Simulation summary

Formula & Symmetry & Case & Functional & Remark & Result & expt. \\
\hline
Sn$_2$SSe$_3$ & - & atomically thin sheet, at the lattice parameters of W$_2$SSe$_3$ & r²SCAN & doubtful: a control may not isolate what it is meant to, or may not be quite as described & near-Fermi-level density of states (DOS, window half-width ≈ 0.2 eV) 0.444 states/eV per atom & - \\
RbLiF2 & C2/c & +0.8% uniaxial strain along [100] & HSE06@PBE & - & computed direct band gap 8.631 eV & - \\
rhombohedral Sn$_3$GeSi$_6$ & R3m, rhombohedral & - & PBE & - & mean atomic volume 25 A^3/atom & - \\
orthorhombic Ni$_2$IrFe & Pmm2, orthorhombic & 12 GPa & PBE & - & net spin moment 1.0 Bohr magnetons per atom & - \\
BiRuAl2O6 & R3 & - & SevenNet-l3i5 (machine-learned potential) & - & lowest optical-branch frequency at the BZ center (negative for an imaginary mode) 121.2 cm-1 & - \\
hexagonal Mo$_3$TiTe$_8$ & P-6m2, hexagonal & - & vdW-DF-cx & - & computed VBM–CBM gap 0.0 eV & - \\
ZrO2 & P42/nmc & - & SevenNet-l3i5 (machine-learned potential) & - & mean atomic volume 12 A^3/atom & volume 11.13 Å³/atom (diffraction) \\
delafossite InCuO$_2$ & R-3m, rhombohedral & under biaxial strain of +0.75% in the (0001) plane & r²SCAN & - & mean atomic volume 14 A^3/atom & unstrained InCuO2 (R-3m): volume 13.60 Å³/atom (diffraction) \\
triclinic BiSbO$_4$ & P-1, triclinic & 5 GPa & LDA & - & computed VBM–CBM gap 2.1 eV & - \\
Ta & Fm-3m & - & PBE & - & mean atomic volume 19 A^3/atom & Ta (P-421m): volume 18.44 Å³/atom (295 K, diffraction) \\
trigonal GaGe$_2$SbTe$_5$ & P3m1, trigonal & at the lattice parameters of ScGe$_2$SbTe$_5$ & HSE06 & doubtful: the step to a band edge, which was taken from another method's bands, may not hold here & computed VBM–CBM gap 0.0 eV & - \\
monoclinic Si$_2$CO$_6$ & C2, monoclinic & - & MACE-MPA-0 (machine-learned potential) & - & Hill-averaged shear modulus G$_H$ 68.37 GPa; Hill-averaged Young's modulus 163.5 GPa; VRH Poisson's ratio 0.196; aggregate compressional wave velocity V$_P$ 8.000 km s⁻¹; polycrystalline shear wave velocity 4.920 km s⁻¹; Debye temperature derived from elastic moduli 733.0 K & - \\
WMo2S4TeSe & - & sheet, -1.5% biaxial strain in its plane & PBEsol & doubtful & E$_{vac}$ − E$_{CBM}$ 3.5 eV & - \\
trigonal In$_2$GaP$_2$As & P3m1, trigonal & - & optB86b-vdW & - & mean atomic volume 25 A^3/atom & - \\
monoclinic GeSi$_2$N$_4$ & P2$_1$/m, monoclinic & - & HSE06@PBE & - & computed VBM–CBM gap 5.0 eV & - \\
antiperovskite PbSr$_3$O & Pm-3m, cubic & - & CHGNet 0.3.0 (machine-learned potential) & - & Hill-averaged shear modulus G$_H$ 16.32 GPa; Hill-averaged Young's modulus 44.25 GPa; elastic tensor component C$_{11}$ 76.95 GPa; elastic tensor component C$_{12}$ 38.10 GPa; elastic tensor component C$_{44}$ 14.53 GPa; VRH Poisson's ratio 0.355 & - \\